Simulation summary

DFT-PBE predicts that NdFeO3 [Pnma] has an average volume per atom of 12.1 A^3/atom. As measured, NdFeO3 (Pnma) has a volume of 11.82 Å³/atom (293 K, diffraction). r2SCAN+rVV10 predicts that BeTe [F-43m] has an atomisation energy per atom of 3.66 eV atom⁻¹. Measurements on it find a cohesive energy of 661 kJ/mol, or 3.43 eV per atom (heats of formation). vdW-DF-cx predicts that tetragonal TlInTe2 has a longitudinal sound velocity of 2.57 km s⁻¹, a transverse sound velocity of 1.48 km s⁻¹ and a θ_Debye of 154 K. When it is measured, the Debye temperature is 148 K (TlSe type). rVV10 gives α-As2Te3 a calculated direct gap Eg^dir of 0.41 eV. Experimentally, As2Te3 (C2/m) has a band gap of 1.0 eV (monoclinic, 0 K).